First-principles data

hybrid DFT (HSE06) predicts that Fe<sub>2</sub>Mo<sub>2</sub>O<sub>7</sub>(SeO<sub>3</sub>)<sub>2</sub>·H<sub>2</sub>O (#15) has a largest sphere-integrated Fe moment magnitude of 4.01 μB and a largest sphere-integrated O moment magnitude of 0.11 μB.
r2SCAN+U predicts that MgNiMoO(PO<sub>4</sub>)<sub>2</sub> (#62) has a computed electronic band gap of 1.76 eV.
DFT (r2SCAN) gives Hf2NbMo3 (R-3m) a C11 of 293 GPa, a C12 of 152 GPa, a C13 of 136 GPa, a C33 of 291 GPa, a C44 of 62.0 GPa and a C14 of 1.9 GPa.
hybrid DFT (HSE06) predicts that (NH4)2S (Fm-3m) has a computed electronic band gap of 4.53 eV.
DFT (r2SCAN) gives Ti<sub>6</sub>SiBi<sub>2</sub> (#189) an E<sub>form</sub> of -0.42 eV per atom.
DFT (r2SCAN) gives CaY<sub>2</sub>Zn (#99) a zz component of the Ca electric-field-gradient tensor in its principal axis system of -1.72 ×10²¹ V/m², an EFG asymmetry (Ca) of 0.00, a magnitude of the Ca quadrupole coupling constant of 1.70 MHz, a max. NQR freq. (Ca) of 0.363 MHz, a zz component of the Zn electric-field-gradient tensor in its principal axis system of -0.69 ×10²¹ V/m² and an EFG asymmetry (Zn) of 0.00.
DFT (r2SCAN) predicts that Co<sub>2</sub>Al (#63) has an average QTAIM atomic volume of Co of 14.5 Å3 and an average QTAIM atomic volume of Al of 5.5 Å3.
DFT (r2SCAN) gives Sn3O4 (P42/mbc) a mean atomic volume of 16.7 Å3/atom.
DFT (r2SCAN) predicts that Pd3SbO8 (R-3m) has a ρλ along the worst axis of 64.6 ×10⁻¹⁶ Ω m² and a spin polarisation of the current of 48 %.
DFT (r2SCAN) predicts that Y<sub>6</sub>Mn<sub>2</sub>In (#71) has an E<sub>form</sub> of -0.15 eV per atom.
r2SCAN+rVV10 predicts that Eu2PI (R-3m) has an ω<sub>p</sub> of 0.84 eV, an rms Fermi velocity ⟨v_F²⟩^(1/2) of 1.52 ×10⁵ m/s, a ρ<sub>0</sub> × λ of 135 ×10⁻¹⁶ Ω m², a lowest plasma frequency ω<sub>p</sub> of 0.67 eV, a largest intraband plasma frequency of 0.92 eV and a best-axis ρλ of 116 ×10⁻¹⁶ Ω m².
r2SCAN+U gives AgCoInF<sub>6</sub> (#163) a total magnetic moment per atom of 0.33 μB per atom.
r2SCAN shifted to the HSE06 gap predicts that Rb<sub>2</sub>Sr<sub>2</sub>IrO<sub>6</sub> (#12) has a computed absorption edge offset above E<sub>g</sub> of 0.08 eV, a threshold energy for direct absorption of 10 per micrometer of 2.54 eV, a coefficient of direct absorption for 589 nm light of 0.00 per μm and a theoretical maximum power conversion efficiency of a 0.5 μm thick solar cell from direct absorption of 9.6 %.
DFT (r2SCAN) predicts that Ni2AuZn3 (P4/mmm) has a Bader partial charge averaged over Ni sites of -0.25 e, a Bader partial charge averaged over Au sites of -0.45 e and a Bader partial charge averaged over Zn sites of 0.32 e.
r2SCAN+rVV10 gives Rb3TeBr (Pnma) an E above hull of 27 meV atom⁻¹, a cohesion energy of 2.78 eV per atom, a D<sub>calc</sub> of 3.73 g/cc and a spin-orbit-corrected formation energy per atom of -1.482 eV per atom.
DFT (r2SCAN) predicts that Ni<sub>3</sub>Sb<sub>2</sub>Te<sub>2</sub> (#12) has a Te 5s PDOS per atom integrated over occupied states of 1.9, a Te 5s-band center vs. E<sub>F</sub> (occupied states) of -12.12 eV, a Te 5p PDOS per atom integrated over occupied states of 4.2 and a Te 5p-band center vs. E<sub>F</sub> (occupied states) of -4.10 eV.
DFT (r2SCAN) gives MnRh<sub>3</sub>Zn<sub>4</sub> (#123) a Bader partial charge averaged over Mn sites of 0.55 e, a Bader partial charge averaged over Rh sites of -0.55 e and a Bader partial charge averaged over Zn sites of 0.27 e.
GW (G0W0@r2SCAN) predicts that pyrargyrite (Ag<sub>3</sub>SbS<sub>3</sub>) (#161) has a computed minimum vertical gap between the valence and conduction bands of 2.40 eV, a QP renormalization factor Z<sub>VBM</sub> of 0.76, a spectral weight of the quasiparticle peak at the CBM of 0.79, a bandgap calculated with spin–orbit coupling (SOC) of 1.72 eV and a computed lowest direct energy gap with spin–orbit effects of 2.25 eV. Measurements on it find a band gap of 1.84 eV (pyrargyrite, powder, diffuse reflectance spectroscopy).
r2SCAN with spin–orbit coupling gives Na6Mg(SO4)4 (P21/c) a r²SCAN bandgap including SOC of 6.26 eV.
DFT (r2SCAN) predicts that PrPt<sub>3</sub>B (#99) has a bulk modulus of 183 GPa.
DFT (r2SCAN) gives Ac<sub>3</sub>Ta<sub>2</sub>N<sub>5</sub>S<sub>2</sub> (#139) an effective mass of holes in the a–b plane of 0.77 m₀.
DFT (r2SCAN) predicts that CsCl-type Mg<sub>0.5</sub>Hg<sub>0.5</sub> has a G of 12.7 GPa, a Young's modulus of 35.4 GPa, a Poisson ratio (ν) of 0.40, a D<sub>calc</sub> of 9.09 g/cc, a bulk modulus B of 56.3 GPa and an A^U of 5.4.
DFT (r2SCAN) gives NiPt<sub>3</sub> (#166) a shortest Ni–Pt distance of 2.59 Å and a shortest Pt–Pt distance of 2.74 Å.
r2SCAN+rVV10 shifted to the HSE06 gap gives Cs5CuPoO2 (P4/mmm) a computed absorption edge offset above E<sub>g</sub> of 1.38 eV, a threshold energy for direct absorption of 10 per micrometer of 3.61 eV, a coefficient of direct absorption for 589 nm light of 0.013 per μm and a theoretical maximum power conversion efficiency of a 0.5 μm thick solar cell from direct absorption of 4.2 %.